Computed values

At the DFT (PBEsol) level, ordered Si<sub>0.5</sub>Ge<sub>0.5</sub> in Cm ((001)-plane biaxial strain: +1.2%) (remark: doubtful: the gap is so narrow that the bands may be inverted) shows an electron effective mass of 0.27 m_e.
According to DFT (PBE), cobalt(II) telluride in P6<sub>3</sub>/mmc ((0001)-plane biaxial strain: -0.75%) has a lattice constant a of 3.882 Å, a lattice constant c of 5.332 Å, a density of 8.904 g/cm³, a mean distance to the nearest neighbour of 2.608 Å, a shortest distance from Te to its first shell of neighbours of 2.608 Å and a longest distance from Te to its first shell of neighbours of 2.608 Å. When unstrained CoTe (B8, P63/mmc) is measured, the density is 8.77 g/cm³. When unstrained CoTe (NiAs type, P63/mmc) is measured, a = 3.888 Å.
At the DFT (PBE) level, sulfur in P3<sub>1</sub>21 (remark: doubtful) shows a volume of 34 Å³/atom. In experiments on S (Fddd), the volume is 25.76 Å³/atom (298 K, diffraction).
At the DFT (PBEsol) level, Fe<sub>2</sub>TiV in P4/mmm ((001)-plane biaxial strain: -1%) shows a volume of 12 Å³/atom.